BaVAsO6 (P312)
functional: vdW-DF
computed VBM–CBM gap: 1.50 eV

B2NP (Pmma)
functional: HSEsol
computed VBM–CBM gap: 0.61 eV

Ca2SnO4 (dicalcium stannate) (I4/mmm)
functional: HSE
computed VBM–CBM gap: 4.60 eV
measured: Ca2SnO4 (Pbam): band gap 5.05 eV

Sn2InN (R3m)
functional: HSE
computed VBM–CBM gap: 0.00 eV

PtNi5 (P-62m)
functional: PBEsol+DMFT
computed VBM–CBM gap: 0.00 eV

C15 CaNi2
functional: HSEsol
computed VBM–CBM gap: 0.00 eV
measured: band gap 0 eV (a metal, no gap)

ZrClI3 (P63mc)
functional: r²SCANh
computed VBM–CBM gap: 3.71 eV

ordered Ga0.875Al0.125Te0.125Se0.875 (P3m1), at p = 1 GPa
functional: HSE06+D3
computed VBM–CBM gap: 1.41 eV

HfCuGa2 (Cmcm), at p = 4 GPa
functional: HSE
computed VBM–CBM gap: 0.00 eV

Ba2ScTaO6 (P4/mmm), -0.5% strain applied along the [001] axis
functional: r²SCAN
computed VBM–CBM gap: 1.46 eV
measured: unstrained Ba2ScTaO6 (Fm-3m): band gap 4.66 eV (powder, diffuse reflectance)

Na2InScSe4 (I-4), on the lattice of Na2InGaSe4
functional: GGA-PBEsol
computed VBM–CBM gap: 2.15 eV

InPbSb (P63mc)
functional: TM
computed VBM–CBM gap: 0.00 eV